Cr3Si-type Nb3Al | r²SCAN | formation energy -0.23 eV per atom [experiment: formation enthalpy = -77 kJ/mol (powder, 298 K, Knudsen effusion vapour pressure)]
zirconium titanium niobium nitride Zr2Ti4NbN7 (R-3m) | PET-OMAD-S (machine-learned potential) | formation energy -1.83 eV per atom
CuTeSe (P213) | optPBE-vdW | formation energy -0.04 eV per atom
Ti-Pd-Pt compound Ti2PdPt (C2/m) | GGA-PBEsol | formation energy -0.77 eV per atom
Na4MoN2SO (P1) | HSE06 | formation energy -0.93 eV per atom
TiTaW2 (F-43m) | N12 (remark: doubtful: it includes the strain energy of another functional's geometry) | formation energy -0.03 eV per atom
ordered Ta0.5Nb1.5TiPt (C2) | vdW-DF-C09 (remark: doubtful: it includes the strain energy of another functional's geometry) | formation energy -0.54 eV per atom
Cu4CaCdSi2Te8 (Amm2) | PET-OMat-S (machine-learned potential) | formation energy -0.28 eV per atom
CaWF6 (Fm-3m) | PET-MAD-S 1.6 (machine-learned potential) | formation energy -3.11 eV per atom
Ti-W-Zn compound Ti5WZn2 (I4/mmm) | r²SCAN+SOC (remark: doubtful: it includes the strain energy of another functional's geometry) | formation energy -0.10 eV per atom
MnPt5 (C2/m) | GGA-PBEsol (remark: not the ground state) | formation energy -0.17 eV per atom
Fe-Ga compound Fe2Ga3 (P-3m1) | GGA-PBEsol | formation energy -0.17 eV per atom
niobium nickel phosphide NbNi4P2 (P42/mnm) | MACE-MPA-0 (machine-learned potential) | formation energy -0.63 eV per atom
YNiCuSi2 (I-4m2) | r²SCAN+rVV10 | formation energy -0.77 eV per atom
Sc-Cu-Ga compound ScCu3Ga2 (P63/mmc) | SOGGA (remark: doubtful: it includes the strain energy of another functional's geometry) | formation energy -0.33 eV per atom
beryllium cadmium zinc telluride BeCdZnTe3 (P3m1) | PET-MAD-S 1.6 (machine-learned potential) | formation energy -0.50 eV per atom
HfTiNi2 (P21/m) | r²SCAN | formation energy -0.45 eV per atom
tantalum tungsten oxide TaWO4 (Pmn21) | r²SCAN | formation energy -2.39 eV per atom
W-Ni compound WNi2 (P6/mmm) | WC (remark: doubtful: it includes the strain energy of another functional's geometry) | formation energy -0.07 eV per atom
SrNiCu2 (R3m) | HSE06 (remark: doubtful: it includes the strain energy of another functional's geometry) | formation energy -0.01 eV per atom
AlGaIn6N6As2 (Cm) | MS1 (remark: doubtful: it includes the strain energy of another functional's geometry) | formation energy 0.01 eV per atom
ordered Ga0.4Al0.6P0.2Sb0.6As0.2 (C2) | MACE-MPA-0 (machine-learned potential) | formation energy -0.26 eV per atom
Y7Co2Te2 (Imm2) | LDA (remark: doubtful: it includes the strain energy of another functional's geometry) | formation energy -0.60 eV per atom
iron boride Fe5B2 (Cmmm) | SOGGA (remark: doubtful: it includes the strain energy of another functional's geometry) | formation energy -0.24 eV per atom